DFT results

* HfO2 [P42/nmc], -0.8% uniaxial strain along [110]: HSE06 computed smallest direct gap 6.415 eV, E_strained − E_unstrained 1.156 meV atom⁻¹, stress along the uniaxial loading direction (positive for tension) -3.951 GPa [lab value: unstrained HfO2 (monoclinic, P21/c): smallest direct gap 5.61 eV (powder, 300 K, diffuse reflectance)]
* AsO2 [C2/c]: evGW0@r2SCAN computed bandgap energy 4.1 eV
* C6H15N3O7 [P21], at 2 GPa: r2SCAN+D3(BJ) atomic volume 8 Å³ per atom [lab value: C6H15N3O7 (P21) at ambient pressure: volume 8.63 Å³/atom (98 K, diffraction)]
* TaNi2Al2Ge [I4/mmm]: HISS+SOC computed bandgap energy 0.0 eV
* CuAsSe4 [C2/m]: LDA (remark: doubtful: it includes the strain energy of another functional's geometry) ΔHf 0.0 eV per atom
* MnAs2Se2 [P-3m1]: LDA computed bandgap energy 0.0 eV
* ZnIn2 [Fm-3m]: PET-OMat-S (machine-learned potential) (remark: without LO-TO splitting) top zone-centre optical mode 115 cm^-1
* γ-InSe [R3m], -2.4% biaxial strain parallel to (10-10): r2SCAN+D3(BJ) computed smallest direct gap 0.764 eV [lab value: unstrained InSe (rhombohedral, R3m): smallest direct gap 1.35 eV]